First-principles data

tetragonal NbPt3Zn2 (P4/mmm, #123) / r²SCAN / atomic volume 14.8 Å³/atom
ZnCd3S2Se2 (Cm) / Stillinger-Weber (force field) / frequency of the highest optical mode at Γ in the computed cell 409.1 cm-1 / mixing enthalpy with respect to Cm Cd2SSe and Cm Zn2SSe 15.42 meV/atom
orthorhombic Al6As5Sb (Pmm2, #25) / PBEsol / polycrystalline longitudinal sound velocity 5.561 km/s / shear sound speed (polycrystalline) 3.128 km/s / elastic-constant Debye temperature TD 360.2 K
orthorhombic ZrMoSi2 (Pmm2, #25) / PBEsol / density of states N(E) averaged over approximately EF ± 0.2 eV 0.457 states/eV per atom / Fermi velocity averaged over the Fermi surface 5.359 10⁵ m/s / shear modulus (VRH average) 63.73 GPa / E_VRH 168.7 GPa / direction-averaged ωp 4.995 eV / bulk resistivity × MFP, directional mean 12.26 10⁻¹⁶ Ω m²
rhombohedral ordered Cd0.75Hg0.25Te (R3m, #160), P = 2 GPa / Stillinger-Weber (force field) (remark: without LO-TO splitting) / top zone-centre optical mode 210 cm-1
orthorhombic Ag5Al3 (Cmmm, #65) / PBEsol / atomic volume 16.0 Å³/atom
Sc2AgIn (Fm-3m) / r²SCAN / minimum optical phonon frequency ω_min at the Γ point (imaginary modes negative) 70.41 cm-1
In (P63/mmc), started as P63/mmc / sX-LDA / calculated band gap 0.00 eV; vs lab value: In (I4/mmm): band gap 0 eV (a metal, no gap)
L12 VPt3, under uniaxial strain of +3% in the [001] direction, other dimensions fixed / WC / net magnetization 0.32 μ_B/atom; vs lab value: unstrained VPt3 (Pm-3m): saturation moment per atom 0.025 μB (4.2 K, high-field magnetization to 150 kOe)
tetragonal KIn4 (I4/mmm, #139) / HSEsol (remark: without LO-TO splitting) / top zone-centre optical mode 173 cm-1
triclinic CsLiTeBrCl5 (P1, #1) / PBEsol / average high-frequency dielectric constant 3.196 / long-wavelength refractive index n∞ averaged over polarisation directions 1.788
tetragonal Cu2Al3 (I4/mmm, #139) / r²SCAN / atomic volume 13.8 Å³/atom
Ge2PtSe5S (Cm) / r2SCAN+rVV10 / hole conductivity effective mass (directional harmonic mean) 0.505 m_0 / frequency of the highest optical mode at Γ in the computed cell 319.6 cm-1 / mixing enthalpy with respect to C2/m Ge2PtS6 and C2/m Ge2PtSe6 9.726 meV/atom
tetragonal Pb2GaNbO6 (P4/mmm, #123) / MACE-MPA-0 (machine-learned potential) / C44 65.24 GPa / Hill-averaged Poisson ratio 0.301 / polycrystalline longitudinal sound velocity 5.526 km/s / shear sound speed (polycrystalline) 2.948 km/s / elastic-constant Debye temperature TD 414.7 K
Li2MgPbSe3S (P1) / PET-OMAD-S (machine-learned potential) / minimum optical phonon frequency ω_min at the Γ point (imaginary modes negative) 58.38 cm-1
orthorhombic SrCuBiS3 (Cmcm, #63) / PBEsol / atomic volume 21.9 Å³/atom